Simulation summary

Calculations on Cs2CrOF4 (Cmcm) with DFT-r2SCAN yield a magnetic moment of 0.25 μ_B/atom.
With PBE+U, we obtain for Al6B4Co2O17 (Cm, No. 8) a max. atomic spin moment ms of 2.700 Bohr magnetons.
With DFT-r2SCAN, we obtain for ScHfCu2 (P4/mmm) a volume per atom of 16.9 Å³/atom.
Calculations on O4TaTi (Cmmm, No. 65) with r2SCAN+rVV10 yield a density of states within about 0.2 eV of the Fermi energy of 0.424 states/eV per atom, a spin polarization near the Fermi level of 73.32 % and a max. atomic spin moment ms of 0.599 Bohr magnetons.
Calculations on bcc Ti with SevenNet-0 (machine-learned potential) (remark: doubtful: the cell is unstable against strain in DFT) yield a VRH shear modulus G of 7.10 GPa, an E_VRH of 20.77 GPa, a single-crystal elastic constant C11 of 96.99 GPa, a single-crystal elastic constant C12 of 91.70 GPa and a single-crystal elastic constant C44 of 13.40 GPa. When it is measured, the shear modulus is 15.3 GPa (β (bcc), 1273 K, average computed from measured single-crystal constants). When Ti (P63/mmc) is measured, the Young's modulus is 107 GPa (in tension).
With GLLB-SC, we obtain for cubic O3SrTi (P = 6 GPa) a computed VBM–CBM gap of 4.03 eV. Experiment gives O3SrTi (Pm-3m) at ambient pressure a band gap of 3.2 eV (powder, photoelectrochemical photocurrent spectrum).
With SevenNet-l3i5 (machine-learned potential), we obtain for NbO4Y (P2_1, No. 4) a bulk modulus B of 138 GPa.
With DFT-PBE, we obtain for C3Hf5N3Nb (P3m1, No. 156) (in the Ti5NbC3N3 lattice) an average nearest-neighbor distance of 2.156 Å and a mean distance between the hafnium site and the 6 closest atoms of 2.166 Å.
Calculations on NiRuSi2 (P2_1, No. 4) with DFT-PBE (remark: doubtful: it includes the strain energy of another functional's geometry) yield an E_form of -0.54 eV atom⁻¹.
With RPBE, we obtain for Ni2Pt2GeSi3 (Pm) (+1.6% uniaxial strain along [010]) (remark: doubtful: the k-mesh, or the interpolation on it, may be too coarse) a density of states within about 0.2 eV of the Fermi energy of 0.304 states/eV per atom.
With PET-OMAD-S+D3(BJ) (machine-learned potential), we obtain for 4H-CSi (under biaxial strain of +2.4% in the (0001) plane) (remark: without LO-TO splitting) a highest phonon wavenumber at q = 0 (without LO–TO splitting) of 892 cm^-1. In experiments on unstrained CSi (3C (zinc blende), F-43m), the highest zone-centre phonon is 797.5 cm⁻¹ (292 K, FTIR reflectance).
With MACE-MPA-0 (machine-learned potential), we obtain for AlGaO3 (Cm, No. 8) (under biaxial strain of -3% in the (010) plane) a strain energy of 22.09 meV atom⁻¹ and a mean in-plane normal stress in the tension-positive convention of -11.84 GPa.
With DFT-PBE, we obtain for CaH2 (Fm-3m, No. 225) a computed VBM–CBM gap of 0.20 eV.
With SevenNet-0 (machine-learned potential), we obtain for a nanosheet of NbReS4 (+4.8% in-plane biaxial strain) (remark: without LO-TO splitting) a highest phonon wavenumber at q = 0 (without LO–TO splitting) of 368 cm^-1.
Calculations on Cs2SrV4O12 (P4/mmm) (+1.5% uniaxial strain along [001]) with DFT-r2SCAN yield an average transverse strain of -0.364 %.
Calculations on C2TaV (P3m1, No. 156) with PET-OMat-S (machine-learned potential) yield a VRH shear modulus G of 59.17 GPa, an E_VRH of 161.4 GPa, a single-crystal elastic constant C11 of 293.4 GPa, a single-crystal elastic constant C12 of 206.1 GPa, a single-crystal elastic constant C13 of 138.5 GPa and a single-crystal elastic constant C33 of 249.1 GPa.